Computed values

We ran hybrid DFT (HSE06) on Ga2TeSeS [Cc, monoclinic] and found that its calculated minimum direct band gap is 1.40 eV, its calculated E_g (with SOC) is 1.31 eV and its calculated E_g^dir (with SOC) is 1.36 eV. When YBiWO6 [P-31c, trigonal] is calculated with hybrid DFT (HSE06), the calculated minimum direct band gap is 3.29 eV, the calculated E_g (with SOC) is 2.31 eV and the calculated E_g^dir (with SOC) is 2.81 eV. As measured, YBiWO6 (phase not stated) has a band gap of 2.7 eV. We ran hybrid DFT (HSE06) on NbV2Se4 [C2/m, monoclinic] and found that its calculated minimum direct band gap is 0.82 eV. We ran hybrid DFT (HSE06) on Ba2CaPbF8 [I4/mmm, tetragonal] and found that its calculated minimum direct band gap is 6.85 eV, its calculated E_g (with SOC) is 5.79 eV and its calculated E_g^dir (with SOC) is 6.31 eV. When C30H18N4O6 [P1, triclinic] is calculated with r²SCAN+rVV10, the calculated minimum direct band gap is 1.96 eV. We ran hybrid DFT (HSE06) on C14H20MnN2O10 [P-1, triclinic] and found that its calculated minimum direct band gap is 3.91 eV. We ran hybrid DFT (HSE06) on Ag2HfF8 [P-3m1, trigonal] and found that its calculated minimum direct band gap is 2.78 eV. We ran hybrid DFT (HSE06) on C15H18BrNO4S [P2_1, monoclinic] and found that its calculated minimum direct band gap is 4.93 eV and its calculated E_g (with SOC) is 4.77 eV. We ran hybrid DFT (HSE06) on C11H13FO4 [C2, monoclinic] and found that its calculated minimum direct band gap is 5.19 eV and its calculated E_g (with SOC) is 5.18 eV. We ran hybrid DFT (HSE06) on Y2Pa2Se7 [Imm2, orthorhombic] and found that its calculated minimum direct band gap is 0.46 eV. When Rb(H2)(SeH) [Pmc2_1, orthorhombic] is calculated with hybrid DFT (HSE06), the calculated minimum direct band gap is 4.34 eV and the calculated E_g (with SOC) is 4.31 eV. We ran DFT (r2SCAN) on Sr2IrNbO6 [P21/m] and found that its calculated minimum direct band gap is 0.94 eV and its calculated E_g (with SOC) is 0.81 eV. When Cu2CdGeSe4 [Pc] is calculated with hybrid DFT (HSE06), the calculated minimum direct band gap is 0.91 eV, the calculated E_g (with SOC) is 0.84 eV and the calculated E_g^dir (with SOC) is 0.84 eV. Experimentally, Cu2CdGeSe4 (I-42m) has a band gap of 1.29 eV (300 K). We ran hybrid DFT (HSE06) on Rb2Al2Sb2O7 [P-3m1] and found that its calculated minimum direct band gap is 4.82 eV, its calculated E_g (with SOC) is 4.64 eV and its calculated E_g^dir (with SOC) is 4.81 eV. When Na2CaP2S6·8H2O [C2/c, monoclinic] is calculated with hybrid DFT (HSE06), the calculated minimum direct band gap is 4.48 eV and the calculated E_g (with SOC) is 4.48 eV. We ran hybrid DFT (HSE06) on C10H12Ag2N2O6S8 [P21/c] and found that its calculated minimum direct band gap is 2.50 eV and its calculated E_g (with SOC) is 2.50 eV.